First-principles data

GaCuMg4 (space group I422, No. 97) by PET-OMat-S (machine-learned potential) => formation enthalpy -0.12 eV atom⁻¹
Na2ScAsS4 (space group P2/m) by r2SCAN+D3(BJ)-ATM => average volume per atom 19.8 Å³ per atom
Rb2CaBrClI2 (space group Immm) by DFT-PBEsol => conduction-band effective mass 0.33 mₑ
PbMg4SeTe4 (space group I4/mmm) by DFT (LDA) (remark: doubtful: it includes the strain energy of another functional's geometry) => formation enthalpy -0.77 eV atom⁻¹
Hg4PbSe4Te (space group I-4m2, No. 119) by DFT-PBEsol (remark: without LO-TO splitting) => highest-frequency Γ mode without LO–TO splitting 160 cm⁻¹
perovskite LuLaO3, -1% biaxial strain in the (001) plane by DFT-PBEsol => low-frequency dielectric constant 35.3; vs measured: unstrained LuLaO3 (perovskite, Pnma): static permittivity = 22 (single crystal)
CuInLa2Si2 (space group P-6m2, No. 187) by DFT-HSE06 => formation enthalpy -0.62 eV atom⁻¹
In4SSe3Te2 (space group R3m) by PBEsol+D3(BJ) (remark: doubtful: it includes the strain energy of another functional's geometry) => formation enthalpy -0.38 eV atom⁻¹
SnFe5 (space group Cmmm, No. 65) by DFT-PBEsol => longitudinal sound speed in the polycrystalline material 5.215 km/s, speed of sound (shear waves, polycrystal) 2.649 km/s, elastic Debye temperature θD 381.8 K
Al2VTi5C4 (space group P-3m1, No. 164) by MACE-MPA-0 (machine-learned potential) => incompressibility 151 GPa
ordered SnS0.25Se0.75 (space group R-3m, No. 166), -2.4% uniaxial strain along [1-100] by PET-OMAD-S (machine-learned potential) => average volume per atom 25.4 Å³ per atom
ordered HgSe0.75Te0.25 (space group R3m, No. 160), +1.2% biaxial strain in the (11-20) plane by DFT-HSE06 => average volume per atom 31.3 Å³ per atom
Sn3PbSe3S (space group Amm2, No. 38) by DFT-r2SCAN => average bond length from S to its 6 closest atoms 2.980 Å
ordered HgAs1.25P0.75 (space group P1, No. 1) by r2SCAN+D4 (remark: doubtful: it includes the strain energy of another functional's geometry) => formation enthalpy 0.05 eV atom⁻¹
Si2STeSe2 (space group Cm) by r2SCAN+D3(BJ) => mass per unit volume 3.500 g/cm3, mean NN distance 2.251 Å, unit-cell edge length a 11.55 Å, unit-cell parameter b 5.860 Å, lattice parameter c 6.018 Å, conventional unit cell angle β 119.5 degrees
Zn2Be3SeTe4 (space group R3m, No. 160) by DFT-HSE06 => formation enthalpy -0.58 eV atom⁻¹
GaAuSe2 (space group I-42m, No. 121) by r2SCAN+D3(BJ) => calculated band-gap energy 1.59 eV
RbY2InS4 (space group P-6m2), -2% biaxial strain in the (11-20) plane by optB88-vdW => calculated lowest direct band-gap energy E_dir 2.220 eV
FeCeGe3 (space group I4mm, No. 107), -2% uniaxial strain along [001] by DFT-r2SCAN => calculated band-gap energy 0.00 eV; vs measured: unstrained FeCeGe3 (I4mm): band gap = 0 eV (a metal, no gap)
MoSi2 (space group P4/mmm, No. 123), on the lattice of FeSi2 by DFT-PBEsol (remark: without LO-TO splitting) => highest-frequency Γ mode without LO–TO splitting 698 cm⁻¹; vs measured: unstrained MoSi2 (I4/mmm): highest zone-centre phonon = 440 cm⁻¹ (Raman scattering)
PtCuO3 (space group R-3, No. 148) by CHGNet 0.3.0 (machine-learned potential) => average volume per atom 11.0 Å³ per atom
Sn3S2Se (space group Immm) by MS1 => formation enthalpy -0.32 eV atom⁻¹
NiZrHfS4 (space group Cm, No. 8), -1% biaxial strain in the (001) plane by HISS => calculated band-gap energy 1.13 eV
BaCu2As2 (space group P4/nmm), +1.2% shear strain between [001] and [100] by DFT-PBEsol => density of electronic states g(E) within roughly 0.2 eV on either side of the Fermi level 0.382 states/eV per atom, strain energy per atom 0.550 meV/atom, shear stress 0.756 GPa
SnMnNa2I6 (space group R3, No. 146) by HISS => net magnetic moment μ 0.50 Bohr magnetons per atom
ZnCuAs (space group P63mc, No. 186) by DFT-HSE06 => average volume per atom 18.2 Å³ per atom
NbTa4TiC6 (space group P3m1, No. 156) by DFT-HSE06 => density of electronic states g(E) within roughly 0.4 eV on either side of the Fermi level 0.261 states/eV per atom
Ge3Pb11 (space group R3m) by rev-vdW-DF2 => average volume per atom 39.8 Å³ per atom
PtNiRh10 (space group I4/mmm, No. 139) by SevenNet-l3i5 (machine-learned potential) => polycrystalline shear modulus in the Voigt-Reuss-Hill approximation 93.09 GPa, polycrystalline Young's modulus (Hill) 250.3 GPa, highest Γ-point phonon frequency of the simulation cell 203.4 cm⁻¹, energy relative to the composition-weighted average of Rh5Pt and Rh5Ni in their P4/mmm forms -21.26 meV/atom, VRH Poisson's ratio 0.344, longitudinal sound speed in the polycrystalline material 5.588 km/s
ZnCs2Cl5 (space group P4/mmm, No. 123) by HSE03 => calculated band-gap energy 0.00 eV
GaRhRuGe (space group F-43m, No. 216), on the lattice of RuCoGaGe by DFT-r2SCAN => density of electronic states g(E) within roughly 0.2 eV on either side of the Fermi level 0.247 states/eV per atom, average Fermi velocity 4.072 10⁵ m/s, isotropically averaged Drude plasma energy 4.146 eV, direction-averaged ρλ 21.10 10⁻¹⁶ Ω m²
Zn2HgCd3S6 (space group P3m1, No. 156) by DFT-PBEsol => directionally averaged hole effective mass (harmonic mean) 0.337 mₑ, polycrystalline shear modulus in the Voigt-Reuss-Hill approximation 20.58 GPa, polycrystalline Young's modulus (Hill) 55.84 GPa, c11 90.27 GPa, c12 51.75 GPa